DFT results

Q: What does PBEsol+SOC give for a (101)-oriented RuCeAsO surface in P4/nmm (d_slab = 3.6 Å)?
A: The density of electronic states g(E) within roughly 0.2 eV on either side of the Fermi level is 1.794 states/eV per atom and the largest atomic spin magnetic moment is 0.034 μ_B.

Q: What does HSE06 give for indium at the strontium position (InSr) in cubic TiSrO3 (1 of 8 replaced)?
A: The theoretical largest spacing between adjacent energy levels near the Fermi level is 1.145 eV, the theoretical energy gap between occupied and unoccupied states is 1.048 eV, the net spin magnetic moment per cell is 1 μ_B and the largest atomic spin magnetic moment is 0.540 μ_B.
Experiment gives undoped TiSrO3 (Pm-3m) a band gap of 3.2 eV (powder, photoelectrochemical photocurrent spectrum).

Q: What does optB88-vdW give for titanium at the zirconium position (TiZr) in Ir3ZrMg2 in P2/m (1 of 8 replaced) (remark: doubtful: it includes the strain energy of another functional's geometry)?
A: The energy of substitution is 0.15 eV.

Q: What does GAM give for gallium at the germanium position (GaGe) (next to 5 Ni and 4 Pt) in Ni3PtGe2 in P4mm (1 of 8 replaced)?
A: The density of electronic states g(E) within roughly 0.4 eV on either side of the Fermi level is 0.258 states/eV per atom.

Task: estimate the PBEsol+DMFT result for a (010)-oriented Co5Mn6Ge surface in Cmmm (d_slab = 6.0 Å).
Answer: largest long-lived d-shell local moment in the paramagnetic state 3.605 μ_B and maximum equal-time d-shell moment 3.744 μ_B

Q: What does GGA-PBEsol give for a neutral Pd-on-Ag antisite (next to 4 Ag and 8 Pd) in Pd6Ag5Sn in P2/m (24-atom cell)?
A: The density of electronic states g(E) within roughly 0.4 eV on either side of the Fermi level is 0.434 states/eV per atom.

Q: What does SCAN+rVV10 give for In5As3Sb2 in C2/m?
A: The density of electronic states g(E) within roughly 0.2 eV on either side of the Fermi level is 0.533 states/eV per atom.

Q: What does r²SCAN give for neutral antisite zirconium on the yttrium sublattice (ZrY) in ZrYN2 in P4/mmm (32 atoms per supercell)?
A: The density of electronic states g(E) within roughly 0.4 eV on either side of the Fermi level is 0.247 states/eV per atom.

Task: estimate the GGA-PBEsol result for In5BAs6 in Pm.
Answer: theoretical electronic band gap 0.00 eV

Q: What does PBEsol+D3(BJ) give for a (101)-oriented K2SCl4Br2 surface in I4/m (d_slab = 17.0 Å)?
A: The ionization potential is 6.23 eV.

Q: What does PET-OMat-S (machine-learned potential) give for lithium at the manganese position (LiMn) in Al6Mn in Cmcm (1 of 4 replaced)?
A: The energy of substitution is 1.60 eV.

Task: estimate the r²SCAN result for a (110)-oriented CuIrHfSc surface in F-43m (d_slab = 6.8 Å).
Answer: specific surface energy 1.61 J/m^2

Task: estimate the r2SCAN+SOC result for Ge substituting for As (site 1 of 2) in Al2PAs in C222 (1 in 12) (remark: doubtful: it includes the strain energy of another functional's geometry).
Answer: energy of substitution 2.39 eV

Q: What does r2SCAN+SOC give for TiTa4Nb5 in P4/mmm?
A: The density of electronic states g(E) within roughly 0.2 eV on either side of the Fermi level is 1.526 states/eV per atom.

Task: estimate the r²SCAN result for Ag substituting for Au (next to 5 Au, 4 Sc and 1 V) in ScVAu4 in P4/mmm (1 in 16).
Answer: density of electronic states g(E) within roughly 0.4 eV on either side of the Fermi level 0.462 states/eV per atom, spin polarisation near the Fermi level 30.65 %, net spin magnetic moment per cell 7.645 μ_B and largest atomic spin magnetic moment 2.197 μ_B

Q: What does r²SCAN give for a (100)-oriented Y2Ge3N4O3 surface in P-421m (d_slab = 3.9 Å)?
A: The EA is 2.75 eV.